{"formula": "ZnBa4O5", "sg": "I4", "xc": "AK13", "remark": "doubtful", "electron effective mass m* [m_0]": 0.76}
{"formula": "GaCu2BaGe", "sg": "I-4m2", "xc": "GGA-PBEsol", "compression modulus [GPa]": 60}
{"formula": "Ta2WMoC2", "sg": "Pm", "xc": "LAK", "density of states within about 0.2 eV of the Fermi energy [states/eV per atom]": 0.405}
{"formula": "tellurium dioxide (TeO2)", "sg": "Fdd2", "measured": "TeO2 (P41212): band gap = 3.58 eV (powder, 295 K, diffuse reflectance)", "xc": "MVS", "calculated band gap [eV]": 3.87}
{"formula": "BiTl3S4", "sg": "I4/mmm", "xc": "GGA-PBEsol", "lowest zone-centre optic mode frequency (negative when imaginary) [cm^-1]": 29.74}
{"formula": "Ga2In2Ba", "sg": "I4/mmm", "case": "under 4 GPa", "xc": "HSEsol+SOC", "density of states within about 0.2 eV of the Fermi energy [states/eV per atom]": 0.175}
{"formula": "Pt7Cu", "sg": "Fm-3m", "xc": "HSE", "density of states within about 0.2 eV of the Fermi energy [states/eV per atom]": 0.781}
{"formula": "Cu7Si", "sg": "Fm-3m", "case": "+1% strain along [110], no Poisson relaxation", "xc": "r2SCAN+rVV10", "density of states within about 0.2 eV of the Fermi energy [states/eV per atom]": 0.257, "elastic strain energy [meV/atom]": 0.977, "uniaxial stress (tension positive) [GPa]": 2.724}